Hf₂ZrTiN₂ in Pm, (1,1) superlattice by SevenNet-l3i5 (machine-learned potential) => volume per atom 15.1 Å³/atom
CaGeN in P4/nmm by MACE-MPA-0 (machine-learned potential) => volume per atom 16.0 Å³/atom
BaPt2Cu2Au in Cccm by PET-OMAD-S (machine-learned potential) => volume per atom 18.4 Å³/atom
Ga₄P₂SbAs in Cm, (1,1) superlattice by PBEsol => volume per atom 22.7 Å³/atom
Au₂In₃ in P3̄m1 by PET-MAD-S 1.6 (machine-learned potential) => volume per atom 23.2 Å³/atom
Hf2IrPdSi2 in P21/c, 2 + 2 superlattice by HISS => volume per atom 15.7 Å³/atom
MgZnC3 in P2/m, 1 + 1 superlattice by PET-OMat-S (machine-learned potential) => volume per atom 12.5 Å³/atom
HfZrTiN in Cm, (2,2) superlattice by PBEsol => volume per atom 16.0 Å³/atom
La₂AgAuO₄ in P2, (2,2) superlattice by SevenNet-0+D3(BJ) (machine-learned potential) => volume per atom 18.1 Å³/atom
CuAuSn in I4/mmm by MACE-MPA-0 (machine-learned potential) => volume per atom 18.9 Å³/atom
3C-SiC in F4̄3m by r2SCAN => volume per atom 10.3 Å³/atom; vs measured: volume = 10.35 Å³/atom (diffraction)
K2TaNbO6 in R3m, 1 + 1 superlattice by PET-OMAD-S (machine-learned potential) => volume per atom 12.7 Å³/atom
NaLiTi₂S₄ in P2/m, (1,1) superlattice by HSE06 => volume per atom 16.9 Å³/atom
Fe₂Co₄AlGa in P4/nmm, (2,2) superlattice by MACE-MPA-0 (machine-learned potential) => volume per atom 11.8 Å³/atom
WIr₂Ga in P4/mmm by PET-OMat-S (machine-learned potential) => volume per atom 14.7 Å³/atom
HfFeAg₄ in F4̄3m by HSE06 => volume per atom 18.4 Å³/atom
Sr₂CdSi in Amm2 by PET-OMAD-S (machine-learned potential) => volume per atom 30.4 Å³/atom
LaNbO4 in Cmc21 by HSE06 => volume per atom 13.6 Å³/atom; vs measured: LaNbO4 (C2/c): volume = 13.85 Å³/atom (diffraction)
beta-CuCNS in R3m by PET-OMAD-S (machine-learned potential) => volume per atom 16.6 Å³/atom; vs measured: CuCNS (Pbca): volume = 16.53 Å³/atom (diffraction)
LaYAl2O6 in P4/mmm, 1 + 1 superlattice by rSCAN => volume per atom 10.4 Å³/atom
PdAgAuSe in Amm2, (1,1) superlattice by r2SCAN => volume per atom 18.5 Å³/atom
ZrNbMo₂SiGe in Pm, (1,1) superlattice by PBEsol => volume per atom 16.1 Å³/atom
Hf4ZnSn in P4/nmm, 2 + 2 superlattice by r2SCAN => volume per atom 20.9 Å³/atom
Ti₄NiPt in P4/mmm, (1,1) superlattice by r2SCAN => volume per atom 15.2 Å³/atom
MnCu in Pmmm, (1,1) superlattice by PET-OMat-S (machine-learned potential) => volume per atom 11.7 Å³/atom
V₃Cr₃Au₂ in R3̄, (2,2) superlattice by SevenNet-0 (machine-learned potential) => volume per atom 14.0 Å³/atom
RhSnPb in Pba2, (2,2) superlattice by MACE-MPA-0 (machine-learned potential) => volume per atom 22.3 Å³/atom
SrCaGe2O6 in Pmma, 2 + 2 superlattice by PBEsol => volume per atom 10.7 Å³/atom
TiTcNiAl in F-43m by PET-OMat-S (machine-learned potential) => volume per atom 13.6 Å³/atom
NbMoWAl in P4/mmm, (2,2) superlattice by r2SCAN => volume per atom 16.0 Å³/atom
Hf₄ZrTiN₂ in Cmmm, (1,1) superlattice by HSE06 => volume per atom 17.1 Å³/atom
Y₂SnGe in C2/m, (2,2) superlattice by HSE06 => volume per atom 25.0 Å³/atom